monoclinic PbGeO3: calculated and measured properties

Volume. Measurements give 15.95 Å³/atom (diffraction). Calculations give 16.28 Å³/atom with r²SCAN.